First-principles data

Formula; Space group; System; Functional; Remark; Result; experiment
RhCo6Ni2Al3; Fmmm, #69; -; HSE06 hybrid DFT; -; maximum atom-resolved spin moment 2.088 Bohr magnetons; -
RbRuCl6; R-3m; -; r2SCAN+D3(BJ)-ATM; -; maximum atom-resolved spin moment 1.883 Bohr magnetons; -
CuC4N6; P42/mnm; -; r2SCAN meta-GGA; -; maximum atom-resolved spin moment 0.717 Bohr magnetons; CuC4N6 (Pnnm): ordered moment 1.05 μB (powder, for Cu)
Na2PbMnCl6; R3, #146; -; MGGAC; -; maximum atom-resolved spin moment 4.602 Bohr magnetons; -
Ni2SiO4 spinel; -; -; TM; -; maximum atom-resolved spin moment 0.000 Bohr magnetons; Ni2SiO4 (Pnma): ordered moment 2.08 μB (for Ni, 2 K, neutron powder diffraction)
InAl2PAs2; P3m1, #156; V(Al)^0 center (site 3 of 4), 48-atom cell; rev-vdW-DF2; -; maximum atom-resolved spin moment 0.201 Bohr magnetons; -
Rb2RuI6; Fm-3m, #225; (111) surface, 12.7 Å film; GGA-PBEsol; -; maximum atom-resolved spin moment 1.294 Bohr magnetons; -
GdYNb2O8; I-4m2, #119; -; BEEF-vdW; -; maximum atom-resolved spin moment 6.760 Bohr magnetons; -
ScInMnSe3; Cmcm, #63; (110) surface, 3.7 Å film; HISS; not the ground state; maximum atom-resolved spin moment 4.347 Bohr magnetons; -
Cr2InCl6; P-31m, #162; (11-20) surface, 6.2 Å film; r2SCAN meta-GGA; -; maximum atom-resolved spin moment 3.168 Bohr magnetons; -
MoNCl3; P-1; neutral N vacancy (site 2 of 2), 40-atom cell; r2SCAN meta-GGA; doubtful: the result may have an error that comes from the set-up or the analysis; maximum atom-resolved spin moment 0.780 Bohr magnetons; -
NiWO4; P21/c, #14; (010) surface, 7.0 Å film; r2SCAN meta-GGA; -; maximum atom-resolved spin moment 1.661 Bohr magnetons; -
Mg6MnO8; Fm-3m, #225; -; mBJ; -; maximum atom-resolved spin moment 2.606 Bohr magnetons; -
TiMnRhGe; F-43m, #216; (110) surface, 10.5 Å film; GGA-PBEsol; -; maximum atom-resolved spin moment 2.778 Bohr magnetons; -
scheelite EuVO4; -; -; TM; -; maximum atom-resolved spin moment 5.885 Bohr magnetons; -
Cu10In5B5Se19Br; P1, #1; -; r2SCAN meta-GGA; -; maximum atom-resolved spin moment 0.307 Bohr magnetons; -
Mg5VO6; C2/m, #12; -; r2SCAN+D3(BJ); -; maximum atom-resolved spin moment 2.372 Bohr magnetons; -
CsVI3; P63/mmc, #194; -; HSE12; not the ground state; maximum atom-resolved spin moment 2.826 Bohr magnetons; ordered moment 1.64 μB (CsNiCl3 type, for V, neutron diffraction)
ordered Ba0.5Sr0.5RuO3; I-42m, #121; (100) surface, 11.1 Å film; HSE06 hybrid DFT; -; maximum atom-resolved spin moment 1.214 Bohr magnetons; -
SeS2; P1; In substituting for Se (site 1 of 2), 1 in 12; mBEEF; -; maximum atom-resolved spin moment 0.178 Bohr magnetons; -
VPtSe4; -; 2D slab; LDA+U; -; maximum atom-resolved spin moment 1.306 Bohr magnetons; -
NdP5; P21/m, #11; (001) surface, 10.4 Å film; GGA-PBEsol; -; maximum atom-resolved spin moment 3.206 Bohr magnetons; -
NaLi2CrO4; I-42m; (100) surface, 12.5 Å film; r2SCAN meta-GGA; -; maximum atom-resolved spin moment 0.895 Bohr magnetons; -
CoSb2O3Br2; P-1, #2; -; rVV10; not the ground state; maximum atom-resolved spin moment 2.447 Bohr magnetons; -
CsRbCdNiF6; F-43m, #216; -; PBEsol+U+SOC; not the ground state; "maximum atom-resolved spin moment 1.856 Bohr magnetons; magnitude of the largest atomic orbital magnetic moment 0.213 Bohr magnetons"; -
AgNi2GaF8; Cmmm, #65; (010) surface, 10.1 Å film; GGA-PBEsol; -; maximum atom-resolved spin moment 1.660 Bohr magnetons; -
FeGeOS; P212121, #19; (010) surface, 3.6 Å film; GGA-PBEsol; -; maximum atom-resolved spin moment 0.000 Bohr magnetons; -
Sc2Ga3Al3N8; Pm; neutral N vacancy (next to 1 Al and 3 Sc), 32-atom cell; GGA-PBEsol; -; maximum atom-resolved spin moment 0.178 Bohr magnetons; -
wolframite-type NiMoO4; P2/c; -; GGA-PBEsol; -; maximum atom-resolved spin moment 1.456 Bohr magnetons; NiMoO4 (C2/m): ordered moment 1.62 μB (for Ni, 1.5 K, neutron powder diffraction)
Sr2OTe; P4/nmm, #129; Bi(Te) center, 1 in 8; GGA-PBEsol; doubtful: differences from other cells or methods may come from unequal k-meshes, smearings or other settings; maximum atom-resolved spin moment 0.447 Bohr magnetons; -
ordered V2Hf0.5Ti0.5O5; Amm2, #38; -; r2SCAN meta-GGA; -; maximum atom-resolved spin moment 1.607 Bohr magnetons; -
MgMn2P2O8F2; P-1; -; r2SCAN+rVV10; -; maximum atom-resolved spin moment 3.472 Bohr magnetons; -